DFT results

hafnium disilicide (#181) (cell parameters taken from TaSi2) was studied in DFT-r2SCAN, where its ρ(300 K) equals 12.2 μΩ·cm. Experimentally, unstrained HfSi2 (Cmcm) has a resistivity of 62 μΩ cm (bulk cast sputtering target).
ordered Mo0.5W1.5Ta (#35) was studied in DFT-r2SCAN, where its ρ(300 K) equals 7.8 μΩ·cm.
Within DFT-PBEsol, ZrNbMo (#74) is found to have a ρ(300 K) of 21.4 μΩ·cm.
Zr6CuIn (#200) was studied in DFT-r2SCAN, where its ρ(300 K) equals 57.7 μΩ·cm.
HfNbTi2N4 (#139) was studied in DFT-PBEsol, where its ρ(300 K) equals 27.4 μΩ·cm.
Within DFT-r2SCAN, Ca4GeAs (#123) is found to have a ρ(300 K) of 61.9 μΩ·cm.
Sc2ZrGa (P4/mmm) was studied in DFT-PBEsol, where its ρ(300 K) equals 45.3 μΩ·cm.
Within DFT-r2SCAN, cubic lanthanum dihydride (biaxially strained by +1% in the (110) plane) is found to have a ρ(300 K) of 22.6 μΩ·cm. In experiments on unstrained LaH2 (Fm-3m), the resistivity is 30 μΩ cm (295 K).